First-principles data

When ilmenite-type cobalt titanate is calculated with GGA-PBE, the atomic volume is 10.3 Å³ per atom. Experiment gives it a volume of 10.27 Å³/atom (diffraction).

We ran GGA-PBEsol on Mg3As2 (magnesium arsenide) (Pn-3m, #224) and found that its atomic volume is 23.4 Å³ per atom. Experimentally, it has a volume of 22.70 Å³/atom (diffraction).

We ran PET-MAD-S 1.6 (machine-learned potential) on TaAsP (Cm, #8) and found that its atomic volume is 17.0 Å³ per atom.

We ran CHGNet 0.3.0 (machine-learned potential) on SnGeSTe (R3m, #160) and found that its atomic volume is 26.5 Å³ per atom.

When rock-salt aluminum nitride is calculated with vdW-DF2, the atomic volume is 8.9 Å³ per atom. In experiments on AlN (P63mc), the volume is 10.43 Å³/atom (diffraction).

When Zn2SSe (P3m1, #156) is calculated with GGA-PBE, the atomic volume is 21.8 Å³ per atom.

We ran MACE-MPA-0 (machine-learned potential) on beta-Ga2O3 (C2/m) and found that its atomic volume is 10.9 Å³ per atom. In the lab, it shows a volume of 10.44 Å³/atom (273 K, diffraction).

When α-molybdenum diboride (P6/mmm, #191) is calculated with r²SCAN, the atomic volume is 8.7 Å³ per atom. In the lab, MoB2 (P6/mmm) shows a volume of 8.36 Å³/atom (diffraction).

When In4TeSeS2 (Cm, #8) is calculated with PBE+D3(BJ), the atomic volume is 29.5 Å³ per atom.

We ran GGA-PBEsol on NaLiTaNbO6 (R3, #146) and found that its atomic volume is 11.3 Å³ per atom.

We ran rigid-ion Morse (force field) on tetragonal strontium titanate (remark: doubtful) and found that its atomic volume is 12.1 Å³ per atom. In the lab, it shows a volume of 11.84 Å³/atom (diffraction).

When HfZrO4 (HZO) (I-4m2, #119) is calculated with MACE-MPA-0 (machine-learned potential), the atomic volume is 14.6 Å³ per atom.

When Ba2SrHf2TiO9 (Cmmm, #65) is calculated with GGA-PBE, the atomic volume is 14.1 Å³ per atom.

When K5AuP2 (P63/mmc, #194) is calculated with PET-OMAD-S (machine-learned potential), the atomic volume is 31.6 Å³ per atom. As measured, it has a volume of 32.18 Å³/atom (diffraction).

When BaAu5 (P6/mmm, #191) is calculated with r²SCAN (remark: doubtful), the atomic volume is 23.2 Å³ per atom. Measurements on it find a volume of 21.23 Å³/atom (diffraction).

We ran GGA-PBE on Ti3CN2 (Immm, #71) and found that its atomic volume is 9.8 Å³ per atom.

We ran PBE+D3 on Zn4SeS3 (P-43m, #215) and found that its atomic volume is 20.2 Å³ per atom.

When B3 aluminum arsenide is calculated with r2SCAN+D3(BJ), the atomic volume is 22.6 Å³ per atom. When it is measured, the volume is 22.67 Å³/atom (diffraction).

We ran r²SCAN on Cs2LiGaF6 (P-3m1, #164) and found that its atomic volume is 17.0 Å³ per atom. In experiments on it, the volume is 17.20 Å³/atom (diffraction).

When ZnHg3S4 (P-43m, #215) is calculated with PET-OMat-S (machine-learned potential), the atomic volume is 25.1 Å³ per atom.

When Te (tellurium) (C2, #5) is calculated with LDA, the atomic volume is 32.1 Å³ per atom. In the lab, Te (P3221) shows a volume of 33.77 Å³/atom (diffraction).

When Pt8SiGe3 (P4/mmm, #123) is calculated with PET-OMAD-S (machine-learned potential), the atomic volume is 16.1 Å³ per atom.

When Co5AgPd (P21/m, #11) is calculated with EAM (force field), the atomic volume is 12.7 Å³ per atom.

We ran r2SCAN+rVV10 on HfZrGeSiO8 (I-4) and found that its atomic volume is 10.0 Å³ per atom.

When Ca2NH (calcium nitride hydride) (P-3m1, #164) is calculated with vdW-DF-C09, the atomic volume is 15.8 Å³ per atom. As measured, Ca2NH (Fd-3m) has a volume of 16.28 Å³/atom (293 K, diffraction).

We ran EAM (force field) on WMo2 (Fmmm, #69) and found that its atomic volume is 15.8 Å³ per atom.

When HgMg4Te5 (I-4, #82) is calculated with r²SCAN, the atomic volume is 34.1 Å³ per atom.

We ran SevenNet-0 (machine-learned potential) on FeAlF5 (Immm, #71) and found that its atomic volume is 12.3 Å³ per atom. Measurements on it find a volume of 11.71 Å³/atom (diffraction).

When Sb2SeTe2 (R3m, #160) is calculated with LDA, the atomic volume is 29.2 Å³ per atom. As measured, Sb2SeTe2 (R-3m) has a volume of 30.32 Å³/atom (302 K, diffraction).

When MgZnO2 (Cmmm, #65) is calculated with LDA, the atomic volume is 12.1 Å³ per atom.

We ran PBE+D3 on Mg3CdO4 (Pm-3m, #221) and found that its atomic volume is 11.0 Å³ per atom.

We ran GGA-PBE on HfWO4 (Pc, #7) and found that its atomic volume is 11.1 Å³ per atom.